Computed values

compound	space group	case	observed	functional	remark	result
Y2ThNi9	R-3m	-	-	DFT-r2SCAN	-	shear elastic modulus 57 GPa; Young modulus 151 GPa
MgHgTe2	R3m	-	-	r²SCAN+rVV10	-	crystal density 5.85 g cm⁻³; decomposition energy (negative if stable) 11 meV/atom; cohesive energy 2.48 eV atom⁻¹
Zr2Ir3AlGe	R3m	-	-	DFT-PBEsol	-	bulk modulus K 196 GPa
(103) SmFe2Si2 surface	I4/mmm	no spin	-	DFT-r2SCAN	-	WF 4.03 eV
Ti40CuC15N20	P-1	no spin	-	DFT-r2SCAN	-	crystal density 5.14 g cm⁻³; cohesive energy 6.72 eV atom⁻¹; Fermi-level density of states 0.314 per eV per atom
Sc2CoSi2	C2/m	-	-	DFT-r2SCAN	the magnetic order is undecided	maximum local magnetic moment 0.70 μB; net magnetization 0.06 T; abs((N_↑ − N_↓)/(N_↑ + N_↓)) at E_F 36 %; energy gain of the FM state over the most stable alternative spin configuration -2 meV per magnetic atom
HgBeTe2	I-42d	-	-	DFT-HSE06	-	computed band gap E_g 1.90 eV
(10-14) HfZrSe3S surface	P3m1	-	-	DFT-r2SCAN	-	surface energy per unit area 0.42 J/m2
Y3W3Mo2O20	C2/c	-	-	r²SCAN+U	-	ΔE_f -2.57 eV atom⁻¹
Sr11Sb4Te5	Cc	-	-	r²SCANh	-	volume per atom 37.0 Å³ per atom
AcAlF6	R-3	-	-	DFT-r2SCAN	-	bulk modulus K 79 GPa
ErNiAl	P-62m	(21-31) surface, no spin	-	DFT-r2SCAN	-	surface energy per unit area 1.60 J/m2
(10-14) NdSmAl2O6 surface	R32	-	-	DFT-r2SCAN	4f levels left out	ionization potential 6.67 eV
Ca3InTe4	Pm-3m	-	-	DFT-PBEsol	-	magnetization M 0.00 μB/atom
Gd3BiO3	C2/m	-	-	DFT-r2SCAN	-	elongation ratio of the Wulff shape 1.02; Wulff shape flatness 1.15; percentage area of the main crystallographic form in the equilibrium habit 42 %; mean specific surface energy of the Wulff polyhedron 0.77 J/m2; E_f of a 5 nm nanoparticle -2.836 eV atom⁻¹; sphericity of the equilibrium crystal shape 0.90
ThMnSi	Pnma	-	-	DFT-r2SCAN	-	shear elastic modulus 56 GPa; Young modulus 138 GPa
SiP	Cmc21	-	band gap 1.71 eV	DFT-HSE06	-	computed band gap E_g 2.38 eV
(011) PtGe5As2 surface	P-1	-	-	r²SCAN+rVV10	-	surface energy per unit area 1.04 J/m2
MgZr12Al3	P-6m2	-	-	DFT-r2SCAN	-	average vacancy-set energy 2.20 eV
BaIr2O6	R3	-	-	DFT-r2SCAN	-	magnetization M 0.00 μB/atom
Mo3N	Amm2	-	-	DFT-r2SCAN	-	volume per atom 12.9 Å³ per atom
Li2MgO2	P-3m1	-	-	DFT-r2SCAN	-	bulk modulus K 117 GPa
CsAs3O6	P1	-	-	DFT-HSE06	-	computed band gap E_g 5.50 eV
ZnTi(BO3)2	R-3	-	-	DFT-HSE06	-	computed band gap E_g 4.44 eV